Crystal, Symmetry, Case, Method, Remark, Result, experiment
NiO, Fm-3m, -, BLYP, -, modulus of elasticity in shear (isotropic) 73.7 GPa; orientation-averaged Young's modulus 194 GPa; Poisson coefficient ν in the isotropic approximation 0.315; C11 290 GPa; C12 116 GPa; C13 116 GPa, "shear modulus = 90.77 GPa (single crystal, 298 K), Young's modulus = 231.9 GPa (single crystal, 298 K), Poisson's ratio = 0.28 (single crystal, 298 K), C11 = 344.6 GPa (bunsenite, single crystal, 298 K), C12 = 125 GPa (NaCl-type, 296 K)"
AlB2-type ZrB₂, P6/mmm, -, HSE06, -, incompressibility 253 GPa, bulk modulus = 218 GPa
Li2B4O7, I41cd, -, PBE0, "of the electrons alone, at long wavelengths", index of refraction (n) 1.55; birefringence 0.0518, "refractive index = 1.613 (single crystal, at 546.07 nm, in the basal plane, 298 K), size of the birefringence = 0.055 (at 1014 nm)"
GaMo4S8, F-43m, -, vdW-DF-cx, -, formation energy per atom -0.87 eV atom⁻¹, -
orthorhombic SrSn₂Se₄, Fdd2, -, vdW-DF-cx, it relaxed far from the starting structure, theoretical minimum direct energy gap 1.15 eV, -
β-ThSi₂, -, -, PBE, -, formation energy per atom -0.62 eV atom⁻¹, "formation enthalpy = -174.1 kJ/mol (hexagonal, 298 K)"
monoclinic Ga₄SnS₇, Pc, at the r2SCAN geometry, PBEsol-1/2, -, theoretical minimum direct energy gap 3.38 eV, band gap = 3.1 eV
B1 SrTe, -, structure relaxed with r2SCAN+rVV10, r2SCAN0, -, theoretical energy band gap 3.35 eV, smallest direct gap = 3.6 eV (optical spectroscopy)